## Fe3Al, (10-10) film, about 9 Å thick ({10-10} on the underlying hexagonal axes), with Mn for the outermost Fe
hybrid DFT (HSE06) results
density of states within about 0.2 eV of the Fermi level: 0.313 states/eV per atom
spin polarisation near the Fermi level: -24.53 %
largest spin moment on one atom: 3.652 μB

## trigonal AcScTeO6(11-20) surface (space group No. 149), 5.4 Å film
hybrid DFT (HSE06) results
calculated smallest direct gap: 4.088 eV

## hexagonal Zr2BTe (space group No. 194), Br_Te, 12.5% Br
HSE03 results
density of states within about 0.4 eV of the Fermi level: 0.373 states/eV per atom

## Co2GaGe2 (space group P-3m1), neutral Co vacancy, 30-atom cell, from the pure elements
DFT (r2SCAN) results
defect formation energy: 0.40 eV

## Y2Pt (space group Pnma), (001) surface, 13.1 Å film
DFT-PBEsol results
surface energy: 1.09 J/m2

## chalcopyrite magnesium germanium phosphide, Au_Ge, 1 in 8
r2SCAN+rVV10 results
substitution energy: 2.61 eV

## LiNbO3-type magnesium titanate (space group No. 161), Ag_Mg, 1 in 8
DFT (r2SCAN) results
lattice constant a: 5.102 Å
lattice constant c: 13.78 Å
mean distance from the doped site to its 6 nearest neighbours: 2.252 Å
change in volume per atom: 1.772 %

## monoclinic NbW3Ni4Ge4 (space group No. 6)
DFT (LDA) results
remark: doubtful: it includes the strain energy of another functional's geometry
energy of mixing from NbNiGe and WNiGe in the Pnma structure: -8.565 meV/atom

## orthorhombic YFe6Ga6 (space group No. 71), neutral V_Fe (site 2 of 2), 26-atom cell, from the pure elements
hybrid DFT (HSE06) results
remark: doubtful: it includes the strain energy of another functional's geometry
defect formation energy: 1.39 eV

## δ′-dititanium nitride, Au_Ti, 1 in 20
hybrid DFT (HSE06) results
remark: doubtful: it includes the strain energy of another functional's geometry
substitution energy: 3.70 eV

## HfPt4Se9Te (space group P3m1), neutral Te-on-Se antisite (site 4 of 9), 45-atom cell
rVV10 results
density of states within about 0.4 eV of the Fermi level: 0.301 states/eV per atom

## SrO6Cl2 (space group Fdd2), Br substituting for Cl, 1 in 8
r2SCAN+D4 results
remark: doubtful: it includes the strain energy of another functional's geometry
substitution energy: 0.37 eV

## davemaoite (calcium metasilicate) (space group No. 221), Y_Ca, 25% Y
hybrid DFT (HSE06) results
remark: doubtful: the cell's symmetry or starting geometry may have kept it from a lower structure
calculated widest gap near the Fermi level: 5.299 eV

## TaTcIrAl (space group F-43m), (110) surface, 13.1 Å film
DFT (LDA) results
work function: 4.90 eV

## monoclinic La2AgGa10 (space group No. 12)
DFT (r2SCAN) results
lattice constant a: 6.360 Å
lattice constant b: 6.362 Å
lattice constant c: 13.24 Å
density: 6.916 g/cm³
mean distance to the nearest neighbour: 2.664 Å
β of the conventional cell: 103.9 °

## wolframite-type GaTaO4 (space group P2/c)
DFT (LDA) results
calculated band gap: 3.36 eV
lab value: band gap 4.61 eV (powder, diffuse reflectance)